{"compound": "Ca2GeO4", "space_group": "Pbca", "method": "HSE", "theoretical minimum direct energy gap [eV]": 5.23, "theoretical band gap with SOC [eV]": 5.23}
{"compound": "BaGaAlO4", "space_group": "P63", "method": "GGA-PBEsol", "theoretical minimum direct energy gap [eV]": 3.79}
{"compound": "Rb2Ba3Mo3Re2O20", "space_group": "I4_1/a, No. 88", "method": "r²SCAN", "theoretical minimum direct energy gap [eV]": 3.67}
{"compound": "Mg3RuI8", "space_group": "R-3m, No. 166", "method": "HSE06+D3", "theoretical minimum direct energy gap [eV]": 2.59, "crystal density [g/cm^3]": 5.32, "E_hull (compound itself excluded from the hull) [meV/atom]": 0}
{"compound": "Sn5Ta4O15", "space_group": "P-3m1, No. 164", "method": "r²SCAN", "theoretical minimum direct energy gap [eV]": 2.46}
{"compound": "ordered Ba0.5Sr0.5O", "space_group": "P4/mmm, No. 123", "method": "HSE", "theoretical minimum direct energy gap [eV]": 3.59, "theoretical band gap with SOC [eV]": 3.45, "crystal density [g/cm^3]": 5.54, "E_hull (compound itself excluded from the hull) [meV/atom]": 49}
{"compound": "Ta2SbO6F3", "space_group": "C2, No. 5", "method": "HSE", "theoretical minimum direct energy gap [eV]": 5.49}
{"compound": "Lu2Y2C3", "space_group": "I2_13, No. 199", "method": "HSE", "theoretical minimum direct energy gap [eV]": 1.14, "theoretical band gap with SOC [eV]": 1.13}
{"compound": "Na3SbBr6", "space_group": "P2_1/c, No. 14", "method": "HSE", "theoretical minimum direct energy gap [eV]": 3.80, "theoretical band gap with SOC [eV]": 3.52}
{"compound": "LaNb3O9", "space_group": "C2/m, No. 12", "method": "GGA-PBEsol", "theoretical minimum direct energy gap [eV]": 2.22}
{"compound": "Sr6ZrO8", "space_group": "Fm-3m, No. 225", "method": "HSE", "theoretical minimum direct energy gap [eV]": 5.32}
{"compound": "SrGeO3", "space_group": "P-1", "method": "HSE", "theoretical minimum direct energy gap [eV]": 5.25, "theoretical band gap with SOC [eV]": 5.25, "expt.": "SrGeO3 (cubic perovskite, Pm-3m): smallest direct gap = 3.5 eV, band gap = 2.8 eV"}